First-principles data

crystal & space group & expt. & functional & remark & result \\
\hline
orthorhombic CdZnS$_{2}$ & Pna2$_{1}$ & - & HSE06 & - & formation energy -0.87 eV per atom \\
(110)-oriented monoclinic BeAl$_{2}$SiN$_{4}$ surface & Pc & - & r2SCAN & may be polar & surface energy 2.38 J/m² \\
CaAg4MgO4 & P21 & - & r2SCAN & - & calculated least direct gap 1.26 eV \\
tetragonal In$_{5}$Ge$_{3}$ & P$\bar{4}$m2 & - & PBEsol & - & formation energy 0.03 eV per atom \\
cubic Pt$_{8}$Si$_{3}$ & Pm$\bar{3}$m & - & r2SCAN & - & formation energy -0.65 eV per atom \\
monoclinic CeCuCl$_{6}$ & P2/c & - & r²SCAN+U & - & formation energy -1.52 eV per atom \\
orthorhombic MgAl$_{2}$S$_{4}$ & Pmn2$_{1}$ & MgAl2S4 (Pnma): volume 19.10 Å³/atom (diffraction) & r2SCAN & - & volume 22.1 Å³ per atom \\
CuGa2O4 & I41/amd & - & r²SCAN+U & - & calculated least direct gap 1.68 eV \\
R8 Ge & - & - & r2SCAN & - & formation energy 0.18 eV per atom \\
monoclinic Mn$_{4}$O$_{5}$(OH)$_{3}$ & Cm & - & the RPA on the volume (on r²SCAN's orbitals) & - & volume by the RPA 8.71 Å³ per atom \\
monoclinic MgGa$_{2}$GeN$_{4}$ & Pc & - & r2SCAN & - & volume 11.5 Å³ per atom \\
triclinic Al$_{2}$Ge$_{3}$N$_{4}$ & P1 & - & r2SCAN & - & formation energy -0.71 eV per atom \\